crystal & space group & system & measured & method & result \\
\hline
Cs3 P5 S18 Zr2 & No. 9 & - & - & r2SCAN+rVV10 & energy spacing of the two uppermost valence bands 0.00 eV \\
Al1 Au2 Ga1 Sr1 & No. 129 & - & - & r²SCAN & bulk modulus B 80 GPa \\
Cl1 F1 S1 Tl4 & No. 11 & - & - & r2SCAN+rVV10 & ⟨q$_{Bader}$⟩(Tl) 0.64 e; ⟨q$_{Bader}$⟩(S) -1.02 e; ⟨q$_{Bader}$⟩(Cl) -0.74 e; ⟨q$_{Bader}$⟩(F) -0.79 e \\
Ga2 Ru1 & No. 70 & - & - & r²SCAN & electron mass parallel to the c-axis 1.4 mₑ; electron effective mass along [010] 2.0 mₑ; electron m* (∥ a) 3.1 mₑ \\
Cr1 In1 Mn1 Se3 & No. 63 & - & - & r²SCAN & g(E$_{F}$) 0.18 per eV per atom \\
Ag5 F12 In2 & No. 12 & - & - & r²SCAN & shear modulus of elasticity 8.4 GPa; Young's modulus E 23.6 GPa; negative ratio of transverse to axial strain 0.40; density 5.71 g cm⁻³; bulk modulus 22.9 GPa; universal anisotropy factor A$_{U}$ 16 \\
Mg2Rh2Zn3 & C2/m & - & - & r²SCAN & Rh–Zn nearest-neighbor distance 2.57 angstrom; first-neighbor distance r(Zn–Zn) 2.59 angstrom; Mg–Rh nearest-neighbor distance 2.72 angstrom \\
germanium monotelluride (GeTe) & No. 166 & - & GeTe (R3m): longitudinal speed of sound = 3437 m/s, or 3.437 km/s, mean speed of sound = 2.19 km/s (polycrystal, 295 K, ultrasonic pulse-echo); GeTe (rhombohedral, R3m): transverse speed of sound = 1.959 km/s (ceramic, 300 K, ultrasonic flaw detector); GeTe (trigonal, distorted NaCl, R3m): Debye temperature = 205 K (calorimetric, 3-D Debye fit to heat capacity, 50 K to room temperature) & r2SCAN+rVV10 & K/μ 1.38; longitudinal elastic wave velocity (v$_{l}$) 3.07 km/s; transverse elastic wave velocity v$_{t}$ 1.87 km/s; mean sound velocity v$_{m}$ 2.06 km/s; Θ$_{D}$ 201 K; minimum lattice thermal conductivity κ$_{min}$ 0.41 W/(m·K) \\
Ni1 Pd2 Te2 & No. 72 & - & - & r²SCAN & CIELAB lightness L* 81; CIELAB red-green coordinate a* 1; color parameter b* 7; C* (CIELAB color) 7 \\
KDP (monopotassium phosphate) & No. 122 & - & refractive index = 1.5095 (tetragonal, at 589 nm, in the basal plane), refractive index = 1.4682 (tetragonal, single crystal, at 589 nm, along c, 298 K) & r2SCAN shifted to the HSE06 gap & ordinary refractive index at 589 nm 1.55; refractive index along the c axis at 589 nm 1.50 \\
Cu3 Nb1 Zn2 & No. 123 & - & - & r²SCAN & dip position in the reflection spectrum 560 nm; reflectivity at the dip 38 % \\
Ni3 Rh2 & No. 166 & - & - & r²SCAN & first-neighbor distance r(Ni–Ni) 2.46 angstrom; Ni–Rh nearest-neighbor distance 2.58 angstrom \\
Ca4 Ir1 Pd1 & No. 15 & - & - & r²SCAN & imaginary dielectric function ε$_{2}$ (interband only) at 3 eV 7.3; imaginary dielectric function ε$_{2}$ (interband only) at 5 eV 4.5 \\
HfAu4 & Pnma & - & - & r²SCAN & g(E$_{F}$) 0.31 per eV per atom \\
As2 Ba1 Cs2 O6 & No. 12 & - & - & HSE06 & calculated band gap E$_{g}$ 5.24 eV \\
Au2 Mg1 Pd5 & No. 139 & - & - & HSE06 & calculated band gap E$_{g}$ 0.00 eV \\
Al8 Pd3 Y3 & No. 12 & - & - & r²SCAN & volume-normalised absorption cross-section of a small spherical particle in water over 400–700 nm 16 μm²/μm³; volume-normalised absorption cross-section of a small spherical particle in water over 700–1350 nm 4.6 μm²/μm³ \\
Ba3 Rh2 Sn3 & No. 63 & - & - & r²SCAN & real permittivity ε′ at 633 nm -1.2; optical dielectric constant (imaginary part, 633 nm) 12 \\
Ta2Co2InSb & I-42d & - & - & r²SCAN & occupation n_5p per In atom 2.6; indium 5p band centre (filled states only, valence band top at zero) -2.30 eV; occupation n_5s per Sb atom 1.4; antimony 5s band centre (filled states only, valence band top at zero) -10.40 eV; occupation n_5p per Sb atom 3.5; antimony 5p band centre (filled states only, valence band top at zero) -3.94 eV \\
Cs2SnW3O12 & C2 & - & - & r2SCAN shifted to the HSE06 gap & index of refraction along b at a wavelength of 589 nm 2.04; n (λ = 589 nm, E at 51° to c) 2.09; RI at 589 nm (vibration direction 17° from a) 2.12 \\
As1 Bi1 Ga2 & No. 160 & - & - & r2SCAN+rVV10 & opaque-surface solar absorptance α$_{sol}$ 59 %; visible transmittance T$_{vis}$ at a film thickness of 10 nm 32 %; width of the hyperbolic region 0.00 eV; average interband dielectric loss factor ε″ over the 800–2500 nm band 6.2 \\
Au8 Ca2 Sn1 & No. 12 & - & - & r²SCAN & width of the hyperbolic region 0.00 eV; average interband dielectric loss factor ε″ over the 800–2500 nm band 37 \\
La3AuAl3Sn2 & P-62m & 119Sn Mössbauer spectrum & - & r²SCAN & Sn isomer shift δ (vs. CaSnO$_{3}$ or SnO$_{2}$) 1.98 mm/s; Sn quadrupole splitting 1.82 mm/s; electric field gradient (EFG) V$_{zz}$ at tin nuclei -22.0 ×10²¹ V/m²; asymmetry parameter η of the Sn EFG tensor 0.00 \\
Ba1 Ga4 Pt1 & No. 51 & - & - & r²SCAN & reflectivity at 450 nm 56 %; reflectivity at 550 nm 54 %; reflectivity at 633 nm 54 %; reflectivity at 650 nm 55 % \\
Y4RuCu & C2/c & - & - & r²SCAN & electric field gradient (EFG) V$_{zz}$ at ruthenium nuclei 13.2 ×10²¹ V/m²; asymmetry parameter η of the Ru EFG tensor 0.66; absolute value of the nuclear quadrupole coupling constant of ruthenium 147 MHz; highest Ru NQR frequency 41.1 MHz; electric field gradient (EFG) V$_{zz}$ at copper nuclei 3.20 ×10²¹ V/m²; asymmetry parameter η of the Cu EFG tensor 0.56 \\
Pr2Ni2In & P4/mbm & - & - & r²SCAN & occupation n_5d per Pr atom 2.4; band center ε_5d − E$_{F}$ of occupied Pr states -2.10 eV; occupation n_3d per Ni atom 8.9; band center ε_3d − E$_{F}$ of occupied Ni states -1.65 eV; occupation n_5s per In atom 1.2; band center ε_5s − E$_{F}$ of occupied In states -5.71 eV \\
Pd3InP & P1 & - & - & r²SCAN & imaginary dielectric function ε$_{2}$ (interband only) at 0.5 eV 60; imaginary dielectric function ε$_{2}$ (interband only) at 0.75 eV 48; imaginary dielectric function ε$_{2}$ (interband only) at 1 eV 42; imaginary dielectric function ε$_{2}$ (interband only) at 1.25 eV 34; imaginary dielectric function ε$_{2}$ (interband only) at 1.5 eV 26; imaginary dielectric function ε$_{2}$ (interband only) at 2 eV 17 \\
Rb2PdS2 & Immm & - & - & r2SCAN+rVV10 & Pd–S nearest-neighbor distance 2.38 angstrom; Rb–S nearest-neighbor distance 3.35 angstrom \\
Sr2Mg2As3 & C2/m & - & - & r²SCAN & r2SCAN band gap without spin-orbit coupling 0.70 eV \\
Ga2 Pt1 Zr1 & No. 63 & - & - & r²SCAN & bulk modulus B 155 GPa \\
Mn2 Ta3 & No. 123 & - & - & r²SCAN & ρλ along the worst axis 27.9 ×10⁻¹⁶ Ω m² \\
Co3 Sb1 Sn5 & No. 10 & - & - & r²SCAN & average volume per atom 21.4 Å³ per atom \\